First-principles data

According to DFT-r2SCAN, monoclinic barium metatantalate (C2/m) has a volume of 15.7 Å³ per atom.
According to r2SCAN+U, orthorhombic RuVO5 (Cmcm) has a volume of 15.3 Å³ per atom.
According to DFT-r2SCAN, NiPtO2 (P63/mmc) has a volume of 10.6 Å³ per atom.
According to DFT-PBE, rhombohedral NaBiSe2 (R-3m) has a volume of 27.6 Å³ per atom.
At the r2SCAN+rVV10 level, Li2Ti2WOF14 (C2) shows a volume of 12.0 Å³ per atom.
According to DFT-r2SCAN, cubic ArTl2F6 (Fm-3m) has a volume of 18.1 Å³ per atom.
According to DFT-r2SCAN, NaPH2 (Fddd) has a volume of 20.4 Å³ per atom.
At the DFT-r2SCAN level, monoclinic GeMo2Si3N8 (Pm) shows a volume of 10.8 Å³ per atom.
At the DFT-HSE06 level, hexagonal K3Lu(O2)3 (P-62m) shows a volume of 19.4 Å³ per atom.
According to r2SCAN+rVV10, orthorhombic KFeTeO6 (Imma) has a volume of 13.0 Å³ per atom.
At the DFT-r2SCAN level, trigonal Co5H (P-3m1) shows a volume of 9.3 Å³ per atom.
At the r2SCAN+rVV10 level, monoclinic MgSn2O5 (Cm) shows a volume of 12.8 Å³ per atom.
According to DFT-r2SCAN, LuRh (Pm-3m) has a volume of 18.5 Å³ per atom. Measurements on LuRh (Pm-3m) find a volume of 18.53 Å³/atom (diffraction).
At the r2SCANh level, orthorhombic BiTh2ON (Cmme) shows a volume of 21.7 Å³ per atom.
At the DFT-r2SCAN level, rhombohedral RbNa(NO3)2 (R3m) shows a volume of 15.0 Å³ per atom.
According to DFT-PBE, cubic yttrium dodecaboride (Fm-3m) has a volume of 8.1 Å³ per atom. As measured, YB12 (Fm-3m) has a volume of 8.11 Å³/atom (diffraction).
According to DFT-r2SCAN, cubic TiTc2Si (Fm-3m) has a volume of 13.7 Å³ per atom.
According to r2SCAN+rVV10, monoclinic NaSbTeSe (Pm) has a volume of 29.7 Å³ per atom.
At the DFT-r2SCAN level, cubic Cs4MgCr3Br12 (Im-3) shows a volume of 30.9 Å³ per atom.
According to DFT-r2SCAN, orthorhombic AuIn2 (Fmm2) has a volume of 24.8 Å³ per atom. In experiments on AuIn2 (Fm-3m), the volume is 22.91 Å³/atom (diffraction).
At the DFT-r2SCAN level, rhombohedral RbK2RhF6 (R3) shows a volume of 17.2 Å³ per atom.
According to DFT-r2SCAN, GdPd2Au (P4/mmm) has a volume of 18.1 Å³ per atom.
At the DFT-PBE level, cubic double perovskite barium yttrium tantalate shows a volume of 15.4 Å³ per atom.
At the DFT-r2SCAN level, hexagonal HoRhIn (P-62m) shows a volume of 20.8 Å³ per atom. In experiments on it, the volume is 20.72 Å³/atom (diffraction).